Calculated properties

[r²SCAN] paolovite (Pd2Sn): shear modulus = 22 GPa, Young's modulus = 63 GPa
[r²SCAN] GdNbO4 (C2/c, no. 15): largest atomic moment = 6.88 μB, magnetisation = 0.00 T, lead of parallel spins over the best other order = -1 meV per magnetic atom
[r²SCAN] Mg2Ag6Ga3 (P-1, no. 2): formation energy = -0.06 eV/atom
[DD-r²SCANH with spin-orbit coupling] Na2Mg3Br8 (R-3m): calculated band gap = 6.76 eV
[r²SCAN] Zn2Ga2O5 (R3m, no. 160): density = 5.91 g/cm³, energy above competing phases = 89 meV/atom, cohesive energy = 4.34 eV/atom
[r²SCAN] MoMnB2 (Pmmn, no. 59), treated as non-magnetic: formation energy = -0.33 eV/atom
[r²SCAN] Mn7AuN2 (P4/mmm): formation energy = -0.41 eV/atom
[a hydrogen-like model (on r²SCAN+rVV10's band mass)] Ag3Hg2In3Te8 (P-4, no. 81), Ag self-interstitial (Ag(i)) (remark: a hydrogen-like estimate): defect's donor level, below the conduction-band bottom = 0.01 eV, defect's deepest level, from the nearer band edge = 0.01 eV
[G0W0 with spin-orbit coupling] Ag2ZnSnTe4 (I-4): calculated band gap = 0.67 eV
[r²SCAN] NbSbO4 (Pbcn, no. 60): magnetic moment = 0.00 μB/atom
[r²SCAN] Pd5Se4 (P2_1/c, no. 14) (remark: with most of the surface rearranged): elongation of the equilibrium shape = 1.06, flatness of the equilibrium shape = 1.502, share of the equilibrium shape on its main form of face = 22 %, mean surface energy of the equilibrium shape = 0.69 J/m², formation energy of a 5 nm particle = -0.220 eV per atom, sphericity of the equilibrium shape = 0.91
[HSEsol] PdZn15Sn16Sb32 (P-4): formation energy = -0.09 eV/atom
[G0W0 from r²SCAN (with r²SCAN's spin-orbit coupling added)] Sb2AsSe2 (C2/m, no. 12): calculated least direct gap by G0W0 with spin-orbit coupling = 0.51 eV, calculated excess of the least direct gap over the band gap by G0W0 with spin-orbit coupling = 0.15 eV
[r²SCAN] Nb2W3 (I4/mmm, no. 139): volume = 16.7 Å³/atom
[r²SCAN] K2ZnS2 (Ibam, no. 72): density = 2.64 g/cm³, energy above competing phases = -48 meV/atom, cohesive energy = 3.09 eV/atom
[r²SCAN+rVV10] Ag2Te3S (Cc): bulk modulus = 22 GPa
[r²SCAN] Sc3Co2Si3 (Cmcm): elongation of the equilibrium shape = 1.17, flatness of the equilibrium shape = 1.17, share of the equilibrium shape on its main form of face = 21 %, mean surface energy of the equilibrium shape = 1.722 J/m², formation energy of a 5 nm particle = -0.588 eV per atom, sphericity of the equilibrium shape = 0.94
[r²SCAN] Pt4Si(113) slab (P4/nmm, no. 129): work function = 5.49 eV
[r²SCAN] Bi16Sc15ZrS48(100) slab (R3, no. 146): surface energy = 0.65 J/m2
[r²SCAN+rVV10] Sb2Te3 (P-3m1, no. 164): shear modulus = 16 GPa, Young's modulus = 41 GPa [measured: Sb2Te3 (R-3m): shear modulus = 18 GPa (polycrystal, 300 K, resonant ultrasound), Young's modulus = 45 GPa (polycrystal, 300 K, resonant ultrasound)]
[r²SCAN] Pt7Au (Fm-3m, no. 225), Ne interstitial defect (Ne(i)) (remark: sensitive to the k-mesh): binding energy of one added Ne atom = -6.90 eV
[r²SCAN] Fe3GaN (R-3m, no. 166): magnetic moment = 0.00 μB/atom
[HSE] Tl16Hg7MoTe16 (Cm, no. 8): calculated band gap = 1.05 eV
[r²SCAN] YRhSb (F-43m, no. 216), treated as non-magnetic: density = 7.52 g/cm³, cohesive energy = 5.09 eV/atom, states at Fermi level = 0.964 per eV per atom
[HSE06 with spin-orbit coupling where it matters, at 300 K] Ba4Nb2WO12 (R-3m, no. 166): density-of-states mass of the electrons in HSE06 = 1.46 mₑ
[r²SCAN] Gd3BiO3 (C2/m, no. 12): formation energy = -2.96 eV/atom
[DD-r²SCANH with spin-orbit coupling] MoSBr (F-43m, no. 216): calculated band gap = 1.91 eV
[r²SCAN] Mg2GeSiN4 (Pc): density = 3.82 g/cm³, energy above competing phases = 3 meV/atom, cohesive energy = 4.94 eV/atom
[r²SCAN] UCoGa (P-62m, no. 189): largest atomic moment = 1.81 μB, magnetisation = 0.37 T, size of the spin polarisation at Fermi level = 6 % [measured: saturation moment per atom = 0.2167 μB (spontaneous magnetization)]
[r²SCAN] CaRu2O6 (P-31m), (11-22) surface: surface energy = 1.02 J/m2
[RPBE] HfNi2(110) slab (I4/mmm, no. 139): adsorption energy of N by RPBE = -1.10 eV
[r²SCAN] Sr3Ti3O8 (P4/mmm): density = 4.98 g/cm³, energy above competing phases = 31 meV/atom, cohesive energy = 6.30 eV/atom, states at Fermi level = 0.19 per eV per atom